Computed values

HSEsol gives TiIr [P4/mmm] a volume of 14.4 Å³/atom. When it is measured, the volume is 14.74 Å³/atom (diffraction). DFT-LDA gives ZrFe2Ge [Fm-3m] a volume of 12.7 Å³/atom. PET-OMAD-S (machine-learned potential) predicts that YAu4Mg2 [I4/mmm, no. 139] has a volume of 18.8 Å³/atom. r2SCAN meta-GGA predicts that TiPtIn [P63/mmc, no. 194] has a volume of 17.4 Å³/atom.